D03 Fe3Ge
functional: DFT (LDA)
electronic DOS in a window of about ±0.4 eV centered on the Fermi energy: 0.969 states/eV per atom
spin polarisation near the Fermi level: -7.88 %
largest local spin magnetic moment μ_spin: 2.466 Bohr magnetons
experiment: Fe3Ge (Pm-3m): ordered moment = 2.2 μB (for Fe, by magnetisation measurements)

Ti3B2 (space group P4/mbm), neutral Ti vacancy (12-fold site), 30-atom cell
functional: GAM
electronic DOS in a window of about ±0.4 eV centered on the Fermi energy: 0.797 states/eV per atom

Ge1 O1 Sc1 (space group P4/nmm), O-site N, 1 in 8
functional: DFT-r2SCAN
remark: doubtful
electronic DOS in a window of about ±0.4 eV centered on the Fermi energy: 0.178 states/eV per atom

Bi2 Ga2 Sn1 (space group I4/mmm)
functional: DFT-PBEsol
electronic DOS in a window of about ±0.4 eV centered on the Fermi energy: 0.532 states/eV per atom

Pd3 Te4 (space group C2/m), Te-site Se (4-fold site), 1 in 16
functional: DFT-HSE06
electronic DOS in a window of about ±0.4 eV centered on the Fermi energy: 0.420 states/eV per atom

Hf1 Mo1 Si1 (space group Pnma), neutral Si-site vacancy, 24-atom cell
functional: DFT-PBEsol
electronic DOS in a window of about ±0.4 eV centered on the Fermi energy: 0.515 states/eV per atom

Mo3VS4Te4 (space group Pm), Cl substituting for Te (site 3 of 4), 1 in 8
functional: r2SCAN+D3(BJ)
electronic DOS in a window of about ±0.4 eV centered on the Fermi energy: 0.465 states/eV per atom

PtNi5GeSi5 (space group Pm), neutral Pt-on-Ni antisite (next to 1 Ge and 5 Si), 24-atom cell
functional: SG4
electronic DOS in a window of about ±0.4 eV centered on the Fermi energy: 0.272 states/eV per atom

UNi2Al3 (space group Cmmm)
functional: DFT (LDA)
electronic DOS in a window of about ±0.4 eV centered on the Fermi energy: 1.246 states/eV per atom
largest local spin magnetic moment μ_spin: 1.469 Bohr magnetons

Ag1 Al2 Co2 Cu1 Ni2 (space group Cmmm)
functional: HSE03
electronic DOS in a window of about ±0.4 eV centered on the Fermi energy: 0.346 states/eV per atom
spin polarisation near the Fermi level: -5.81 %
largest local spin magnetic moment μ_spin: 1.930 Bohr magnetons

Hf5Ti2C7 (space group C2/m), N substituting for C (site 2 of 4), 1 in 21
functional: DFT-HSE06
electronic DOS in a window of about ±0.4 eV centered on the Fermi energy: 0.095 states/eV per atom

Hf3 Ir2 Mn1 (space group P4/mmm), neutral Ir antisite on the Mn site, 24-atom cell
functional: TM
electronic DOS in a window of about ±0.4 eV centered on the Fermi energy: 0.597 states/eV per atom

D03 Fe3Ga, Fe-site Mg (next to 8 Fe), 1 in 24
functional: DFT-r2SCAN
electronic DOS in a window of about ±0.4 eV centered on the Fermi energy: 0.759 states/eV per atom
spin polarisation near the Fermi level: -56.32 %
total magnetic moment per cell: 58.86 Bohr magnetons
largest local spin magnetic moment μ_spin: 2.755 Bohr magnetons

Ba1 Ge2 Pb1 Rh1 (space group Fmm2)
functional: WC
electronic DOS in a window of about ±0.4 eV centered on the Fermi energy: 0.431 states/eV per atom

MgLaCuGa2 (space group I-4m2), Au substituting for Mg, 1 in 5
functional: DFT-PBEsol
electronic DOS in a window of about ±0.4 eV centered on the Fermi energy: 0.519 states/eV per atom

Ag9 Al2 Sn1 (space group P4/mmm), neutral Ag-site vacancy (site 3 of 4), 24-atom cell
functional: DFT-HSE06
electronic DOS in a window of about ±0.4 eV centered on the Fermi energy: 0.279 states/eV per atom

Ca1 Se2 Y1 (space group R-3m), Se-site Cl, 1 in 14
functional: DFT-r2SCAN
electronic DOS in a window of about ±0.4 eV centered on the Fermi energy: 0.371 states/eV per atom

La2ZnGa2 (space group C2/m), neutral H interstitial, 30-atom cell
functional: r2SCAN+SOC
electronic DOS in a window of about ±0.4 eV centered on the Fermi energy: 0.538 states/eV per atom

Al1 N1 V3 (space group Cmcm)
functional: DFT-HSE06
electronic DOS in a window of about ±0.4 eV centered on the Fermi energy: 0.493 states/eV per atom

Hf3 Ir12 Sc1 (space group P4/mmm), neutral Ir-site vacancy (site 4 of 5), 32-atom cell
functional: DFT-PBEsol
electronic DOS in a window of about ±0.4 eV centered on the Fermi energy: 0.832 states/eV per atom

Ge5Si2C (space group Pm), neutral C vacancy, 32-atom cell
functional: GFN1-xTB (tight binding)
electronic DOS in a window of about ±0.4 eV centered on the Fermi energy: 0.359 states/eV per atom

Mo3 Nb1 S6 Se2 (space group Pm), Se-site As (next to 1 Mo and 2 Nb), 1 in 4
functional: rVV10
electronic DOS in a window of about ±0.4 eV centered on the Fermi energy: 0.339 states/eV per atom

TaNbMoRh (space group F-43m), Ag substituting for Rh, 1 in 8
functional: DFT-HSE06
electronic DOS in a window of about ±0.4 eV centered on the Fermi energy: 0.648 states/eV per atom

As4 Ca1 Rh6 (space group P-6m2), As-site Ge (9-fold site), 1 in 12
functional: HSE03
electronic DOS in a window of about ±0.4 eV centered on the Fermi energy: 0.369 states/eV per atom

Fe1 Ir3 (space group Pm-3m)
functional: DFT-r2SCAN
electronic DOS in a window of about ±0.4 eV centered on the Fermi energy: 0.860 states/eV per atom
spin polarisation near the Fermi level: 23.40 %

Co2 La2 Si1 (space group R-3m), Co-site Al, 1 in 14
functional: DFT-r2SCAN
electronic DOS in a window of about ±0.4 eV centered on the Fermi energy: 0.939 states/eV per atom

RhPtCu2 (space group P4/mmm), neutral Rh vacancy, 32-atom cell
functional: DFT-PBEsol
electronic DOS in a window of about ±0.4 eV centered on the Fermi energy: 1.315 states/eV per atom

Fe3 Ge2 Zr1 (space group P63/mmc), neutral Fe-site vacancy (14-fold site), 36-atom cell
functional: DFT-PBEsol
electronic DOS in a window of about ±0.4 eV centered on the Fermi energy: 0.731 states/eV per atom
spin polarisation near the Fermi level: -23.68 %
largest local spin magnetic moment μ_spin: 2.558 Bohr magnetons

A15 Mo3Al (space group Pm-3n), Pb substituting for Al, 1 in 8
functional: DFT (LDA)
electronic DOS in a window of about ±0.4 eV centered on the Fermi energy: 0.479 states/eV per atom

PdRuF6 (space group R-3), Cr substituting for Ru, 1 in 4
functional: DFT-r2SCAN
remark: doubtful
electronic DOS in a window of about ±0.4 eV centered on the Fermi energy: 0.256 states/eV per atom
total magnetic moment per cell: 1.421 Bohr magnetons

Au2 In1 Pd1 (space group I-4m2), In-site Mg, 1 in 8
functional: r2SCAN+SOC
electronic DOS in a window of about ±0.4 eV centered on the Fermi energy: 0.325 states/eV per atom

Br2 Ca3 Cu2 O4 (space group I4/mmm), Br-site Cl, 25% Cl
functional: r2SCAN+D3(BJ)
electronic DOS in a window of about ±0.4 eV centered on the Fermi energy: 0.144 states/eV per atom